First-principles data

* In2GaSb3 [P3m1]: LDA volume 31.7 Å³/atom
* ScNbO4 [P-4m2]: r2SCAN volume 10.6 Å³/atom
* GaAlAs2 (gallium aluminum arsenide) [F-43m]: PBE volume 23.8 Å³/atom
* cubic perovskite lead metastannate: SCAN volume 13.5 Å³/atom; vs measured: PbSnO3 (Fd-3m): volume 15.39 Å³/atom (diffraction)